Simulation summary

At the optPBE-vdW level, Ga₂CuIr₂FeTi₂ in #115 (P-4m2 site ordering, fraction of unlike pairs = 67%) (remark: doubtful: it includes the strain energy of another functional's geometry) shows an energy per atom referenced to the P-4m2-ordered phase with 100% unlike pairs of 35.65 meV atom⁻¹.
At the DFT-LDA level, Sc₃Cu intermetallic in #221 (remark: doubtful: the average over energy may be far from the value at the Fermi level itself, and can even change the other way) shows a DOS within ~0.2 eV of E_F of 1.843 states/eV per atom.
According to SG4, AlP in P63/mmc has a ΔE_f of -0.27 eV per atom. Experimentally, AlP (F-43m) has a formation enthalpy of -164.5 kJ/mol (298 K, relative to white phosphorus).
According to r²SCAN+D3(BJ), Se in #15 (biaxially strained by +0.5% in the (001) plane) has a unit-cell parameter a of 20.41 Å, a length of lattice vector b of 10.32 Å, a c of 9.129 Å, a D_calc of 4.433 g/cm3, an avg. NN distance r_NN of 2.347 Å and a shortest Se–X distance (X in the first shell) of 2.338 Å. In the lab, unstrained Se (grey, P3121) shows a density of 4.82 g/cm³ (293 K).
According to r2SCAN meta-GGA, UBi2O6 in P-3m1 (+3% biaxial strain in the (0001) plane) has an ε_zz (z normal to the (0001) plane) of -2.972 %.
At the PET-OMat-S (machine-learned potential) level, Ru2IrCo3Ni2 in Pmmm (+0.75% biaxial strain in the (001) plane) shows an elastic strain energy of 1.340 meV atom⁻¹ and a half-trace of the in-plane stress tensor (compression negative) of 2.329 GPa.
According to r²SCAN0, HgPb₃S₂Se₂ in #160 has a calculated smallest valence-to-conduction band gap at the same k-point of 2.450 eV.
According to DFT (PBEsol), YCuSi in P63/mmc has a unit-cell parameter a of 4.085 Å, a c of 7.481 Å, a D_calc of 5.546 g/cm3 and an avg. NN distance r_NN of 2.576 Å. Measurements on it find a = 4.147, c = 7.448 Å (diffraction).
According to DFT-LDA, Hf₆Ga₂C (hafnium gallium carbide) in #123 has a calculated E_gap of 0.00 eV.
At the r2SCAN meta-GGA level, InBi in P63/mmc shows a ΔE_f of 0.04 eV per atom.
According to r2SCAN meta-GGA, Ba₂LiAg₃Al₄ intermetallic in #115 has a DOS within ~0.2 eV of E_F of 0.584 states/eV per atom.
At the r²SCAN+D3(BJ) level, C₇H₅IO₂ in #4 (pressure: 3 GPa) shows a V/N of 10.1 Å³ per atom. In experiments on C7H5IO2 (P21) at ambient pressure, the volume is 11.98 Å³/atom (153 K, diffraction).
According to HISS, Ti₅Ge (titanium germanide) in #189 has a DOS within ~0.2 eV of E_F of 0.640 states/eV per atom.
At the AM05 level, PdTe₂ (palladium telluride) in #164 (shear strain of +0.75% between the [0001] and [1-100] directions) shows a DOS within ~0.2 eV of E_F of 0.506 states/eV per atom, an elastic strain energy of 0.059 meV atom⁻¹ and a shear stress σ_s of 0.156 GPa.
At the HSE06+D3 level, As₂S₃ in #2 (biaxially strained by +2% in the (001) plane) shows a unit-cell parameter a of 5.904 Å, a length of lattice vector b of 9.034 Å, a c of 10.51 Å, a D_calc of 3.073 g/cm3, an avg. NN distance r_NN of 2.256 Å and a shortest As–X distance (X in the first shell) of 2.251 Å. Experiment gives As2S3 (P-1) a = 5.758, b = 8.717, c = 10.268 Å (single crystal, single-crystal X-ray diffraction, on the paper's own axes). Experiment gives unstrained As2S3 (orpiment, P21/c) a density of 3.49 g/cm³ (from X-ray cell).
According to rev-vdW-DF2, Mo₃TiTe₈ (molybdenum titanium telluride) in #12 (lattice fixed to that of Zr₃TiTe₈) has a DOS within ~0.4 eV of E_F of 0.760 states/eV per atom, an electron spin polarization in an energy window around E_F of 4.62 % and a maximum local spin moment of 0.985 μ_B.